First-principles data

- Heusler MnPd₂In, +2% biaxial strain in the (001) plane: LDA volume 15 Å³ per atom
- In₇GaP₅Sb₃ (R3m), -0.75% biaxial strain in the (0001) plane: r2SCAN volume 28 Å³ per atom
- carbon dioxide (P4₂/mnm), started as P41212: MACE-MPA-0+D3(BJ) (machine-learned potential) (remark: doubtful: it relaxed to a cell whose proportions differ from the given one's by over 8%) volume 17 Å³ per atom [measured: CO2 (Pa-3): volume 14.82 Å³/atom (150 K, diffraction)]
- Sn₈Pb (I4/mmm): r2SCAN volume 28 Å³ per atom
- Cd2HgS2Te (Cm), at 2 GPa: LDA volume 26 Å³ per atom
- TaSiC₂ (P3m1), +0.8% biaxial strain in the (0001) plane: PET-MAD-S 1.6 (machine-learned potential) volume 12 Å³ per atom
- Sc8Au6CdIn (C2/m): r2SCAN volume 20 Å³ per atom
- Ta₃V₇FeAl (P3m1): PBEsol volume 14 Å³ per atom
- Zr₆VSb₂ (P-62m): r2SCAN+rVV10 volume 22 Å³ per atom
- ordered W₀.₆₂₅Mo₀.₃₇₅ (P4/mmm): r2SCAN volume 16 Å³ per atom
- sodium hexafluoroiridate(IV) (P-31m), at 2.5 GPa: HISS volume 13 Å³ per atom
- Sc₂ZnAl (P4/mmm): HSE12 volume 19 Å³ per atom
- Na2HgSnSSe3 (Cm): r2SCAN volume 27 Å³ per atom
- MgHg₃SeTe₃ (R3m): PBEsol volume 33 Å³ per atom
- YScNb₃C₄ (Cm): r2SCAN volume 14 Å³ per atom
- VIr₃ (I4/mmm): LDA volume 13 Å³ per atom [measured: VIr3 (Pm-3m): volume 13.85 Å³/atom (diffraction)]
- ScAuPb₅ (P4/mmm): N12 volume 28 Å³ per atom
- Mg3HgZnS5 (R3m), +1% biaxial strain in the (11-20) plane: r2SCAN volume 23 Å³ per atom
- MgHg2ZnS4 (R3m): r2SCAN volume 23 Å³ per atom
- Sc₃Mn₂IrSnGe₂ (Amm2): MACE-MPA-0 (machine-learned potential) volume 18 Å³ per atom
- Ti₄Mo₃ (R-3m): SevenNet-0 (machine-learned potential) volume 16 Å³ per atom
- Sn₂Si₅C₆Ge (R3m), at 2.5 GPa: GFN1-xTB (tight binding) volume 13 Å³ per atom
- Mg₇S₃Te₄ (R3m): r2SCAN volume 29 Å³ per atom
- W4S6TeSe (P1): GFN1-xTB (tight binding) (remark: doubtful: it relaxed to a cell whose proportions differ from the given one's by over 8%) volume 18 Å³ per atom
- In₃Ga₂P₄As (I-4m2), at 3 GPa: GFN1-xTB (tight binding) volume 24 Å³ per atom
- HfTa₃SiC₂ (Cmcm): HSE06 volume 14 Å³ per atom
- GeH₃BCl₅NSi (P2₁/m), at 1 GPa: rVV10 volume 18 Å³ per atom
- Hf₂FePtSb₂ (I-42d), -1.2% biaxial strain in the (001) plane: r2SCAN volume 20 Å³ per atom
- CsMg₄SbAs₂ (P4/mmm), -1% biaxial strain in the (100) plane: r2SCAN volume 28 Å³ per atom
- C₄Cl₃CoO₄Ge (R3): HSE06+D3 volume 20 Å³ per atom
- KLaBr₄ (P4/mmm): HSE06 volume 35 Å³ per atom
- K₂CdGe (Cmcm): PBEsol volume 33 Å³ per atom